Calculated properties

Compound	Space group	Case	Theory	Remark	Result	lab value
CsMgH₃	R3̄m, no. 166	calcium substitutional on magnesium (site 1 of 2), 8.33% Ca-doped	HSE06	-	computed max. energy gap near EF 3.576 eV; computed HOMO-LUMO gap 3.576 eV	-
Sc₆WSb₂	P31m, no. 157	neutral antimony antisite on the scandium site (12-fold site), 27-atom simulation cell	r2SCAN0	doubtful	computed max. energy gap near EF 1.055 eV; computed HOMO-LUMO gap 1.055 eV	-
double perovskite Sr2AlTaO6	Fm-3m	Te substituting for Ta, 1 in 4	RS-DDH	-	computed max. energy gap near EF 2.311 eV; computed HOMO-LUMO gap 1.773 eV; net magnetic moment of the simulation cell (spin only) 1 Bohr magnetons; highest spin moment of any atom 0.284 Bohr magnetons	-
BaSr₃O₄	Cmmm, no. 65	-	GW (G₀W₀@PBE)	-	computed max. energy gap near EF 4.063 eV; computed HOMO-LUMO gap 4.063 eV	-
MgAl2O4	Cmcm	C substituting for O (next to 3 Al), 2.5% C	r²SCAN	doubtful	computed max. energy gap near EF 2.514 eV	-
orthorhombic BaTiO₃	-	-	HSE06	-	computed max. energy gap near EF 3.636 eV; computed HOMO-LUMO gap 3.636 eV	BaTiO3 (tetragonal, P4mm): band gap = 3.2 eV (approximate)
Mg₃Zn₃S₄Se₂	Cm, no. 8	neutral zinc-site vacancy (site 2 of 3), 36-atom simulation cell	LDA	-	computed max. energy gap near EF 1.079 eV; computed HOMO-LUMO gap 1.079 eV	-
Sc₂C₃N₆	R3̄c, no. 167	boron substitutional on carbon, sublattice concentration 1/12	DD-RSH-CAM	-	computed max. energy gap near EF 3.284 eV; computed HOMO-LUMO gap 2.586 eV; net magnetic moment of the simulation cell (spin only) 1 Bohr magnetons; highest spin moment of any atom 0.283 Bohr magnetons	-
LiO	P4₂/mnm, no. 136	-	PBEsol	-	computed max. energy gap near EF 3.184 eV; computed HOMO-LUMO gap 3.184 eV	LiO (P63/mmc): optical gap = 3.0 eV (powder, 295 K, UV/Vis diffuse reflectance)
Ag₄Hg₃Sn₂Se₉	P1, no. 1	zinc substitutional on mercury (site 2 of 3), sublattice concentration 1/6	CAM-B3LYP+SOC	doubtful	computed max. energy gap near EF 2.990 eV; computed HOMO-LUMO gap 2.990 eV	-
Chevrel-phase Mo₃Se₄	-	-	HISS	-	computed max. energy gap near EF 1.705 eV; computed HOMO-LUMO gap 0.134 eV	band gap = 0 eV (Chevrel phase, a metal, no gap)
A-type La₂O₃	-	-	HSE06	-	computed max. energy gap near EF 5.283 eV; computed HOMO-LUMO gap 5.283 eV	band gap = 5.5 eV